CdMoN2 (P63mc) by DFT-LDA -> density of states within about 0.2 eV of the Fermi level 0.144 states/eV per atom
As2O11SrTa2 (Cm, #8), on the lattice of SrTa2V2O11 by DFT (PBEsol) (remark: doubtful) -> hole mass (harmonic mean over directions) 2.539 m_e
S4SnTe (P-1, #2) by rev-vdW-DF2 -> volume 23.9 Å³ per atom
AuNi2S4V (P-42m, #111) by r2SCAN meta-GGA -> density 5.108 g/cm³, mean distance to the nearest neighbour 2.251 Å, lattice constant a 5.321 Å, lattice constant c 5.668 Å, mean distance from the Au site to its 4 nearest neighbours 2.499 Å
Al2Ni7 (P-3m1, #164) by DFT (PBEsol) -> formation energy -0.33 eV per atom
Ca3Ni8Sn (R3m, #160), at 5 GPa by PET-OMat-S (machine-learned potential) -> volume 14.3 Å³ per atom
HKP (P1, #1), -3% uniaxial strain along [100] by PET-OMat-S (machine-learned potential) (remark: doubtful: this method may have relaxed the cell to another structure than the given one) -> energy relative to the unstrained cell 1.127 meV/atom, uniaxial stress, positive in tension -0.399 GPa
Ir2NiPt (P4/mmm, #123) by r2SCAN meta-GGA -> formation energy 0.09 eV per atom
Co4Mn2Pt3 (C2/m, #12) by optPBE-vdW -> calculated band gap 0.00 eV
MoCu (Pmma) by DFT (PBEsol) -> formation energy 0.23 eV per atom
AsHgSeTl (R3m, #160) by DFT (PBEsol) -> volume 29.7 Å³ per atom
C10H12N2 (P-1, #2) by HSE06+D3(BJ) -> calculated band gap 3.83 eV
MnRuBi3 (Cmmm) by r2SCAN meta-GGA -> density of states within about 0.2 eV of the Fermi level 0.475 states/eV per atom, spin polarisation near the Fermi level 21.64 %, largest spin moment on one atom 4.233 μB
AlHPRb (P63mc, #186) by revTPSS -> calculated band gap 2.31 eV
MgZrPd (P-62m) by SevenNet-l3i5 (machine-learned potential) -> formation energy -0.51 eV per atom
beta-PbO (Pbcm), +2% uniaxial strain along [010] by DD-RSH-CAM -> onset of strong absorption (10 per μm) 3.853 eV, reflectance at 589 nm 18.14 %, refractive index at 589 nm 2.484, extinction coefficient at 589 nm 0.000, refractive index at 193 nm 2.006, extinction coefficient at 193 nm 1.721 [measured: unstrained PbO (massicot, Pbcm): refractive index 2.5]
AlCuTi2 (Pmmm, #47) by r2SCAN meta-GGA -> longest distance from Al to its first shell of neighbours 2.870 Å
F6GaH6InN2 (Cm, #8), +2% biaxial strain in the (001) plane by DFT (PBEsol) -> energy relative to the unstrained cell 0.798 meV/atom, mean in-plane stress, positive in tension 1.062 GPa
Hg3Se2Sn3Te4 (Cm, #8) by r2SCAN+rVV10 -> density of states within about 0.4 eV of the Fermi level 0.367 states/eV per atom
GePdSiY (Cmcm, #63) by DFT (PBEsol) -> density of states within about 0.2 eV of the Fermi level 0.312 states/eV per atom
Hf4S6Se4Sn (P3m1, #156), at 0.5 GPa by r2SCAN+D3(BJ) -> mean electron effective mass 0.53 electron masses
indium(II) sulfide (Pnnm, #58), +1.5% uniaxial strain along [001] by r2SCAN50 -> calculated band gap 4.75 eV [measured: unstrained InS (Pnnm): band gap 1.9 eV (single crystal, 300 K, optical measurements)]
FeIr8 (I4/mmm, #139) by DFT (PBEsol) -> transverse speed of sound in a polycrystal 3.255 km/s, elastic Debye temperature 448.6 K
CFN2Sc (Cmcm, #63) by DFT (PBEsol) -> volume 10.3 Å³ per atom
GeHf3N (Cmcm, #63), -0.8% biaxial strain in the (100) plane by r2SCAN meta-GGA -> density of states within about 0.2 eV of the Fermi level 0.379 states/eV per atom, energy relative to the unstrained cell 2.144 meV/atom, mean in-plane stress, positive in tension -2.541 GPa
LaAuAl (C2/m) by HSEsol -> lowest optical phonon at the zone centre (negative if imaginary) 50.11 cm⁻¹
RbTe (P-62m, #189), at 2 GPa by GLLB-SC -> mean electron effective mass 0.21 electron masses
zinc metasilicate (R-3c, #167) by HSE06+BSE -> refractive index at 589 nm with excitons 1.923 [measured: ZnSiO3 (amorphous): refractive index 1.65 (at 589 nm)]
potassium carbodiimide (C2/m, #12) by HSE06 hybrid DFT -> volume 18.3 Å³ per atom
Ba2Ir3Pt (C2/m, #12) by r2SCAN meta-GGA (remark: doubtful) -> formation energy -0.33 eV per atom
GaNaTe2 (Cccm, #66) by HSE06 hybrid DFT -> volume 32.2 Å³ per atom
As3Ge2Hg2P (C2, #5), -1% biaxial strain in the (001) plane by r2SCAN meta-GGA -> volume 24.3 Å³ per atom